Calculated properties

1. Mo2O4F (space group C2/c): r²SCAN+U volume 16 Å³ per atom
2. RuOClF₂ (space group P4₂/mnm, #136): r²SCAN+rVV10 volume 16 Å³ per atom
3. CuLi₂F₄ (space group P2₁/c, #14): DFT-r2SCAN volume 10 Å³ per atom
4. monoclinic WCaSr₂O₆: DFT-HSE06 volume 14 Å³ per atom [experiment: volume 13.84 Å³/atom (293 K, diffraction)]
5. RhFe₄P (space group P-3m1, #164): DFT-r2SCAN volume 12 Å³ per atom
6. Mg2Ag (space group Pnma): DFT-PBE volume 20 Å³ per atom
7. PdMn₃ (space group Pm-3m, #221): DFT-PBE volume 14 Å³ per atom
8. VCrN₂ (space group P-6m2, #187): DFT-PBE volume 8 Å³ per atom
9. CdMg₂F₆ (space group R-3, #148): r²SCAN+rVV10 volume 12 Å³ per atom
10. Pb₂Ir₉La₃B₄ (space group C2/m, #12), ISPIN = 1: DFT-r2SCAN volume 16 Å³ per atom
11. LuAlO3 (space group R-3c): DFT-PBE volume 10 Å³ per atom
12. beta-trisilicon tetranitride: DFT-r2SCAN volume 10 Å³ per atom [experiment: volume 10.39 Å³/atom (150 K, diffraction)]
13. Be₄SeF₆ (space group F-43m, #216): DFT-r2SCAN volume 16 Å³ per atom
14. lead diiodide (space group P-3m1, #164): DFT-PBE volume 49 Å³ per atom [experiment: volume 41.79 Å³/atom (diffraction)]
15. Mn4Rh3Au (space group I4/mmm): DFT-r2SCAN volume 14 Å³ per atom
16. AuLiK₂O₂ (space group P4/mmm, #123): r²SCAN+rVV10 volume 19 Å³ per atom